Fe3F8·2H2O (C2/m): theory against experiment

Volume: experiment: 11.03 Å³/atom (diffraction) | calculated: r²SCAN+U 10.88 Å³/atom